Simulation summary

## GaInP2 (P3m1), (11-20) face, 8.1 Å film
HSE06@PBE results
theoretical direct gap Eg,dir: 2.329 eV
expt.: bulk Ga0.5In0.5P (alloy, F-43m): band gap = 1.9 eV (298 K, direct, random alloy (disordered Ga/In))

## NiPt5Ge3Si (Amm2), (010) face, 5.2 Å film
DFT-PBEsol results
DOS near EF (about ±0.2 eV): 0.434 states/eV per atom

## RuPdSi4 (R-3m), neutral Ru vacancy, 24-atom cell
DFT-r2SCAN results
mean radial displacement of the defect's first coordination shell (positive outward): -0.183 Å
maximum atomic displacement in the host lattice: 1.408 Å

## wurtzite InP
HSE06@PBE results
theoretical E_gap: 1.13 eV
expt.: InP (P63mc): band gap = 1.42 eV (nanostructure, 300 K, photoluminescence)